Calculations on orthorhombic CdMnTe2 (space group #65) with PBE yield a largest on-site spin moment of 4.279 Bohr magnetons.

Calculations on monoclinic AlBN2 (space group #8) with HSE06@PBE yield a calculated VBM–CBM gap of 3.70 eV.

Calculations on the (0001) surface of Al2O3 (space group P3121) (11.0 Å film) with PBEsol yield an average distance from each atom to its closest neighbor of 1.717 Å, a height difference between the highest and lowest nuclei in the film of 9.544 Å and a smallest interatomic separation of 1.669 Å.

Calculations on a neutral O interstitial in Al2Pd3 (space group I4/mmm) (25-atom cell) with PBEsol yield an average DOS within approximately ±0.4 eV of the Fermi level of 0.323 states/eV per atom.

With r2SCAN, we obtain for a Sb dopant on a Si site (site 2 of 3) in monoclinic Pt4GeSi3 (space group #6) (site fraction 1/12) an average DOS within approximately ±0.4 eV of the Fermi level of 0.255 states/eV per atom.

With PBEsol, we obtain for neutral Se on the Te site in a sheet of Ga2TeSe (supercell of 36 atoms) (remark: doubtful) an ionization potential of 5.71 eV.

Calculations on a neutral N monovacancy (site 1 of 3) in rhombohedral Hf4N3 (space group #160) (supercell of 28 atoms) with PBEsol yield an average DOS within approximately ±0.4 eV of the Fermi level of 0.447 states/eV per atom.

Calculations on a (110)-oriented surface of B1 rubidium hydride (16.8 Å thin film) with HSE06@PBE yield an ionization potential of 3.89 eV.

Calculations on a Cd dopant on an Ag site in cubic AgSe (space group #216) (site fraction 1/16) with PBEsol (remark: doubtful: it includes the strain energy of another functional's geometry) yield a substitution energy of -1.19 eV.

Calculations on a freestanding sheet of rhombohedral NbSTe (space group #160) (N = 3 layers) with vdW-DF-C09 yield a cleaving energy of 0.54 J/m^2.

Calculations on a neutral Ag monovacancy in trigonal AgCu2Al (space group #156) (supercell of 36 atoms) with r2SCAN yield an average DOS within approximately ±0.4 eV of the Fermi level of 0.308 states/eV per atom.

Calculations on a freestanding sheet of 2H-tantalum disulphide (number of layers: 1) with MS2 yield an average DOS within approximately ±0.2 eV of the Fermi level of 0.741 states/eV per atom.

Calculations on tetragonal ScGaN2 (space group #123) with PBEsol (remark: doubtful) yield an average DOS within approximately ±0.4 eV of the Fermi level of 0.044 states/eV per atom.

Calculations on Pd substituting for Cu in 2H-CuInO2 (space group P63/mmc) (1 in 8) with PBEsol yield a cell parameter a of 3.298 Å, a unit cell dimension c of 11.66 Å, a ⟨d⟩ from the doped site to its 2 NNs of 1.986 Å and a relative change in volume per atom of 0.355 %.

Calculations on an In dopant on a Pb site in monoclinic Sn2PbSi5 (space group #8) (site fraction 1/4) with PBE yield an average DOS within approximately ±0.4 eV of the Fermi level of 0.151 states/eV per atom.

With optB88-vdW, we obtain for orthorhombic TiNiGe2 (space group #31) an average DOS within approximately ±0.2 eV of the Fermi level of 0.417 states/eV per atom.

Calculations on a (110)-oriented surface of orthorhombic CuSn4 (space group #68) (11.1 Å thin film) with PBEsol yield an average DOS within approximately ±0.2 eV of the Fermi level of 0.463 states/eV per atom.

With r2SCAN, we obtain for a Si dopant on an As site in rhombohedral SrCu4As2 (space group #166) (12.5% Si doping) a cell parameter a of 4.150 Å, a ⟨d⟩ from the doped site to its 10 NNs of 2.697 Å and a relative change in volume per atom of -0.136 %.

With PBEsol, we obtain for a (110)-oriented surface of zinc blende boron monophosphide (19.2 Å thin film) an ionization potential of 5.47 eV.

Calculations on a (010) thin film of TiMo (parent-cubic {110} orientation, thickness of about 12 Å, with replacement of the outermost titanium by aluminum) with PBEsol yield an electron work function of 4.53 eV.

With WC, we obtain for a (001)-oriented surface of orthorhombic Cu2MnSn (space group #63) (6.5 Å thin film) a magnetization M of 0.97 μB/atom.

Calculations on monoclinic Ge4SnSiN8 (space group #6) with MS2 (remark: doubtful: it includes the strain energy of another functional's geometry) yield a formation energy per atom of -0.13 eV atom⁻¹.

With rev-vdW-DF2, we obtain for a sheet of MnPS3 (space group C2/m) (2 layers) (remark: not the ground state) an electron work function of 5.42 eV. Experimentally, MnPS3 (layered MPS3 structure, C2/m) has a work function of 5.45 eV (few layers, 13 layers, (001) face, ARPES secondary electron cutoff).

With PBEsol, we obtain for a freestanding sheet of SbVTe4 an electron work function of 4.98 eV.